Simulation summary

At the r2SCAN meta-GGA level, SrCa3Cu4 in P3m1 (-2% uniaxial strain parallel to [1-100]) shows a lattice constant a of 4.135 Å, a lattice constant c of 14.59 Å, a density of 3.504 g/cm³, a mean distance to the nearest neighbour of 2.710 Å, a shortest distance from Sr to its first shell of neighbours of 3.147 Å and a longest distance from Sr to its first shell of neighbours of 3.201 Å. At the PET-MAD-S 1.6 (machine-learned potential) level, Ca4N2BrI in R-3m shows an elastic constant C44 of 33.17 GPa, a Poisson's ratio (Hill average) of 0.214, a longitudinal speed of sound in a polycrystal of 5.317 km/s, a transverse speed of sound in a polycrystal of 3.206 km/s and an elastic Debye temperature of 379.2 K. At the SevenNet-l3i5 (machine-learned potential) level, LaAg3Sb2 in P-3m1 shows an elastic constant C11 of 82.85 GPa, an elastic constant C12 of 58.42 GPa, an elastic constant C13 of 51.00 GPa, an elastic constant C33 of 80.44 GPa and an elastic constant C44 of -2.09 GPa. At the HSE06 hybrid DFT level, Ga2B3NP4 in R3m (remark: doubtful: it includes the strain energy of another functional's geometry) shows an energy of formation of 0.05 eV/atom. At the DFT-LDA level, CoFe2Si in Fm-3m shows a density of states within about 0.2 eV of the Fermi level of 1.312 states/eV per atom, a mean Fermi velocity of 1.865 10⁵ m/s, a spin polarisation near the Fermi level of -49.01 % and a largest spin moment on one atom of 1.578 μB. At the HSEsol level, MnSb2O6 in P-31m shows a largest spin moment on one atom of 4.625 μB. When MnSb2O6 (P321) is measured, the ordered moment is 4.12 μB (for Mn, 6 K, neutron powder diffraction). At the r²SCAN+rVV10 level, AgCrP2S6 in P2/c (+2.4% uniaxial strain along [001]) (remark: not the ground state) shows a longest distance from Cr to its first shell of neighbours of 2.469 Å and a mean transverse strain of -0.529 %. At the HSE12s level, In2Ga3Al3As8 in P3m1 (40% unlike-species pairs, P3m1 ordering) (remark: doubtful: it includes the strain energy of another functional's geometry) shows an energy relative to the P3m1 order with 20% unlike pairs of -0.011 meV/atom. At the PET-OMat-S (machine-learned potential) level, RhPd in I4_1/amd shows a volume of 14.6 Å³/atom. At the TASK level, Mg2Ge in Pnma (-0.8% isotropic strain within the (001) plane) shows a density of states within about 0.4 eV of the Fermi level of 0.063 states/eV per atom. At the r2SCAN meta-GGA level, In2Si in Fm-3m (remark: without LO-TO splitting) shows a top optical phonon of 170 cm-1. At the r2SCAN meta-GGA level, Li6PO5Cl in F-43m shows a calculated band gap of 6.41 eV. According to PET-OMAD-S (machine-learned potential), WMo2 in P-1 has a volume of 15.5 Å³/atom. At the SevenNet-0 (machine-learned potential) level, Ta15Co in Cmmm shows a bulk modulus of 202 GPa. According to B3PW91, wurtz-kesterite Ag2ZnSiS4 (+1.5% uniaxial strain parallel to [001]) has a calculated smallest direct gap of 3.351 eV. As measured, unstrained Ag2ZnSiS4 (monoclinic, Pc) has a band gap of 3.28 eV (direct). According to PET-OMat-S+D3(BJ) (machine-learned potential), Cu3NbSe3Te in R3m has an elastic constant C44 of 30.31 GPa, a Poisson's ratio (Hill average) of 0.249, a longitudinal speed of sound in a polycrystal of 3.512 km/s, a transverse speed of sound in a polycrystal of 2.030 km/s and an elastic Debye temperature of 239.1 K.